compound; symmetry; experimental value; theory; calculated band gap [eV]
InSi2P; Pmn21; -; DD-r2SCANH with spin-orbit coupling; 1.21
calcium-ferrite-type Ga2CaO4; Pnma; -; r2SCAN0; 6.56
Y2BaSi2O8; P3; -; HSE06 hybrid DFT; 4.66
ZnMg5Sb4; I212121; -; HSE06 hybrid DFT; 1.26
Hg3Ba3Sb4; I-43d; -; HSE06 hybrid DFT; 0.40
rhombohedral Sb; -; Sb (amorphous): band gap = 0.1 eV; optB86b-vdW; 0.00
MoHg3O4; C2/c; -; r2SCAN+rVV10; 0.73
Cu2SbI2; R3m; -; HSE06+D3; 1.65
BeP2; Pna21; -; DD-r2SCANH; 2.13
NaKSb2Se4; P-1; -; r2SCAN+rVV10; 1.38
ZnSrO2; Pnma; ZnSrO2 (Pnma): band gap = 3.95 eV (nanostructure, optical absorption edge); r2SCAN+rVV10; 2.76
Sn11As4; F-43m; -; r2SCAN+rVV10; 0.00
Mg2TeS; P63/mmc; -; HSE06 hybrid DFT; 1.40
2H-WSe2; -; band gap = 1.2 eV (layer-type); r2SCAN+D4; 1.17
Fe6KGeTe2Se6; Imm2; -; r2SCAN meta-GGA; 0.00
N2H8K10NaZn6RhF28; P1; -; HSE06 hybrid DFT; 4.59
Al4AgK3O8; P212121; -; HSE06 hybrid DFT; 4.37
GaInCdGeN4; Pc; -; r2SCANh; 1.91
InBO2; P-6m2; -; HSE06 hybrid DFT; 0.92
BeP; Pbca; -; r2SCANh; 1.16
MgLa2Si2S2; R-3m; -; DFT (PBEsol); 0.00
AlGe2Si2As; P3m1; -; HSEsol; 0.89
AlZn2AgSe4; I-42m; -; r2SCAN meta-GGA; 1.65
Sr2PdO3; Immm; -; HSE06 hybrid DFT; 2.04